Simulation summary

Ti3Te2 [I4/mmm] by PET-OMAD-S (machine-learned potential) (remark: doubtful: it includes the strain energy of another functional's geometry) -> formation energy -0.6 eV/atom
SrSF [C2/m] by HSEsol+SOC -> volume 19 Å³/atom
AgBiSBr2 [Cmcm], on the lattice of AgBiSCl2 by DFT (LDA) -> theoretical smallest direct gap 0.496 eV
YC2 [P6/mmm] by DFT (LDA) -> formation energy 0.6 eV/atom; vs experiment: YC2 (I4/mmm): formation enthalpy -90.9 kJ/mol, or -0.314 eV per atom (give or take 0.059, at 298 K, by Knudsen effusion mass spectrometry)
Mo5Pt [Cmmm] by DFT-PBEsol -> elastic Debye temperature 344.7 K
Hf4O [Pm-3m] by TASK -> theoretical band gap 0.0 eV
LaHSe2 [P21/m] by DFT-r2SCAN (remark: doubtful) -> hole mass (harmonic mean over directions) 0.600 m_e
Ag2HSeI [P21/m] by DFT (LDA) (remark: doubtful: the gap is so narrow that the bands may be inverted) -> hole mass (harmonic mean over directions) 0.270 m_e